DFT results

Crystal; Space group; Case; Theory; Atomic volume [Å^3/atom]; measured
hexagonal Y2O2S; P-3m1; ε_biax = -1% in the (11-20) plane; DFT (PBE); 16; -
ZrTa4C5; C2/m; -1.2% biaxial strain in the (001) plane; PET-OMat-S (machine-learned potential); 11; -
Li8GeO6; P63cm; +1.5% uniaxial strain along [1-100]; PET-OMAD-S (machine-learned potential); 9; unstrained Li8GeO6 (P63cm): volume 9.37 Å³/atom (diffraction)
Sr2TiN2Br2; I4/mmm; +1.6% uniaxial strain parallel to [001]; LAK; 21; -